We ran HSE06+D3 on AuCl3 [P21/c] (-0.5% uniaxial strain along [100]) and found that its unit cell dimension a is 6.677 Å, its lattice parameter b is 11.19 Å, its unit-cell parameter c is 6.704 Å, its density ρ is 4.438 g/cm³, its nearest-neighbor distance averaged over all atoms is 2.267 Å and its minimum first-shell distance around Cl is 2.241 Å. As measured, AuCl3 (P21/c) has a = 6.57, b = 11.04, c = 6.44 Å (X-ray cell quoted from Acta Cryst. 11, on the paper's own axes). As measured, unstrained AuCl3 (P21/c) has a density of 4.67 g/cm³.
When CIN [R3m] is calculated with rVV10, the formation enthalpy is 0.31 eV atom⁻¹. When it is measured, the formation enthalpy is 39.71 kcal/mol (298 K).
We ran GW (G0W0 from PBEsol) on Mg2ZrTiO6 [R3] (+2.4% biaxial strain in the (11-20) plane, other dimensions held) and found that its calculated smallest direct gap is 5.711 eV.
We ran DD-r2SCANH+SOC on C4H7I2NO2 [Cc] and found that its calculated smallest direct gap is 4.729 eV.
When Cs2SCl2Br4 [I4/mmm] is calculated with DD-r2SCANH, the calculated energy band gap is 3.40 eV.
When CdZn2SeTe2 [P3m1] (+0.75% uniaxial strain along [11-20]) is calculated with PBEsol, the strain-induced change in total energy is 0.227 meV/atom and the uniaxial stress (+ tensile, − compressive) is 0.401 GPa.
We ran SevenNet-0 (machine-learned potential) on Rb2PdPtO4 [Amm2] (+1.2% biaxial strain in the (100) plane) and found that its strain-induced change in total energy is 1.086 meV/atom and its average in-plane stress (tensile positive) is 0.609 GPa.
When In4Bi [P-3m1] is calculated with r²SCAN, the optical reflectivity at a wavelength of 589 nm is 85.49 %, the real refractive index (589 nm) is 1.672, the k at 589 nm is 6.241, the real refractive index (193 nm) is 0.161 and the k at 193 nm is 1.909.
We ran PBEsol on Au4Pb [I4/mmm] and found that its formation enthalpy is 0.28 eV atom⁻¹.
When Cd3HgSSe3 [P3m1] is calculated with SCAN0, the calculated smallest direct gap is 1.884 eV.
When TiPdPb [F-43m] is calculated with HSE06, the calculated energy band gap is 0.62 eV.
We ran MACE-MPA-0 (machine-learned potential) on CaLa2Ni4Ga2 [C2/m] (+1.5% shear strain between [001] and [010]) and found that its strain-induced change in total energy is 0.334 meV/atom and its τ is 0.369 GPa.
When VSn2Se6 [C2/m] is calculated with N12-SX, the calculated energy band gap is 0.00 eV.
When Co5Pt4Ni [P3m1] is calculated with PBEsol, the density ρ is 14.91 g/cm³, the nearest-neighbor distance averaged over all atoms is 2.513 Å, the unit cell dimension a is 2.641 Å, the unit-cell parameter c is 20.90 Å and the average distance from the Pt site to its 12 nearest neighbors is 2.667 Å.
When In3GaAs3Bi [P4/mmm] is calculated with PET-OMAD-S (machine-learned potential) (remark: without LO-TO splitting), the highest optical phonon frequency at Γ is 199 cm⁻¹.
We ran PBEsol on CaPtSn [P213] and found that its density of states within about 0.4 eV of the Fermi energy is 0.553 states/eV per atom.
When Cu8Ga [I4/mmm] is calculated with OFR2, the density of states within about 0.2 eV of the Fermi energy is 0.329 states/eV per atom.
When Tl2SeCl4Br2 [I4/mmm] is calculated with TM, the average electron effective mass is 0.54 m₀.
When Cr4Sn [I4/m] is calculated with PET-OMat-S (machine-learned potential), the formation enthalpy is 0.23 eV atom⁻¹.
When AuGe4 [Ccce] is calculated with r²SCAN, the density ρ is 8.495 g/cm³, the nearest-neighbor distance averaged over all atoms is 2.622 Å, the unit cell dimension a is 6.008 Å, the lattice parameter b is 10.76 Å, the unit-cell parameter c is 5.897 Å and the average distance from the Ge site to its 4 nearest neighbors is 2.661 Å.
When Lu2C2N4O [C2/c] is calculated with HSE06, the calculated smallest direct gap is 5.112 eV.
When Mo3VS8 [P-6m2] (at 4.5 GPa) is calculated with PBEsol+DMFT, the maximum dynamically screened moment of a d shell in the paramagnetic state is 0.438 Bohr magnetons, the largest instantaneous d-shell magnetic moment is 1.807 Bohr magnetons and the quasiparticle mass renormalisation is 1.387.
When Hf2Zr4FeSn2 [Amm2] is calculated with WC (remark: doubtful: it includes the strain energy of another functional's geometry), the formation enthalpy is -0.39 eV atom⁻¹.
When Hf6Sb2As [P-62m] is calculated with PET-OMat-S (machine-learned potential), the mean atomic volume is 21.1 Å^3/atom.